When Ti5CrMn6 (Immm) (at 7.5 GPa) is calculated with DFT-PBEsol, the volume is 12 Å³ per atom.

When Cd₃ZnSSe₃ (P3m1) is calculated with MACE-MPA-0 (machine-learned potential), the volume is 28 Å³ per atom.

We ran PET-MAD-S 1.6 (machine-learned potential) on Zr₈W (I4/mmm) and found that its volume is 22 Å³ per atom.

When WCo₃Al₂ (P4/mmm) is calculated with DFT (LDA), the volume is 11 Å³ per atom.

As measured, unstrained SrNbO3 (Pnma) has a volume of 13.07 Å³/atom (diffraction). We ran DFT (r2SCAN) on cubic perovskite SrNbO₃ (Pm3̄m) (+2% biaxial strain in the (001) plane) and found that its volume is 14 Å³ per atom.

When Cu₈Ti₃ (C2/m) is calculated with SevenNet-0 (machine-learned potential), the volume is 13 Å³ per atom.

We ran DFT (r2SCAN) on Li₂CdTe₂ (P2₁/m) (at 1.5 GPa) and found that its volume is 26 Å³ per atom.

We ran SevenNet-0 (machine-learned potential) on FeIr₃Ni₂ (Cmmm) and found that its volume is 13 Å³ per atom.

When NaAuH₂S₂ (Pm) is calculated with DFT (r2SCAN), the volume is 17 Å³ per atom.

We ran hybrid DFT (HSE06) on MnCo5Tl6 (Cmmm) (+2% biaxial strain in the (001) plane) and found that its volume is 20 Å³ per atom.

We ran DFT-PBEsol on Sc₃YN₂ (P6₃/mmc) (-2.4% biaxial strain in the (0001) plane) and found that its volume is 16 Å³ per atom.

We ran r2SCAN+D3(BJ) on V4TiC5 (R-3m) (+2% biaxial strain in the (0001) plane) and found that its volume is 9 Å³ per atom.

When InGa₂TiP₄ (P4̄2m) is calculated with PET-OMat-S (machine-learned potential), the volume is 23 Å³ per atom.

In the lab, C6H10N2O4 (Ibam) shows a volume of 8.17 Å³/atom (293 K, diffraction). When C₆H₁₀N₂O₄ (Ibam) is calculated with rVV10, the volume is 8 Å³ per atom.

We ran r2SCAN+D3(BJ) on C₆N₆O₃ (P2₁) (+1.5% biaxial strain in the (001) plane) and found that its volume is 13 Å³ per atom.

When Sn2BiSbTe5 (P1) (P1 order with 67% unlike pairs) is calculated with PET-OMat-S (machine-learned potential), the volume is 36 Å³ per atom.

When C5H5NTe3 (P-1) is calculated with rVV10, the volume is 15 Å³ per atom.

When CaAl₂Te₄ (I422) (+1% biaxial strain in the (110) plane) is calculated with hybrid DFT (HSE06), the volume is 32 Å³ per atom.

We ran r2SCAN+D3(BJ) on KGaBiH (P3m1) and found that its volume is 25 Å³ per atom.

In the lab, unstrained SrIr2B2 (Fddd) shows a volume of 15.19 Å³/atom (diffraction). When SrIr₂B₂ (Fddd) (+1.5% biaxial strain in the (001) plane) is calculated with DFT-PBEsol, the volume is 15 Å³ per atom.

When MgPb₂Sn₂S₅ (R3m) is calculated with DFT (r2SCAN), the volume is 24 Å³ per atom.

When LiNaBi₂Ti₄O₁₂ (Amm2) is calculated with SevenNet-0 (machine-learned potential), the volume is 13 Å³ per atom.

We ran r2SCAN-L on C₃Si (Pmma) (+3% biaxial strain in the (001) plane) and found that its volume is 8 Å³ per atom.

We ran mBEEF on V₂Sn (I4/mmm) and found that its volume is 16 Å³ per atom.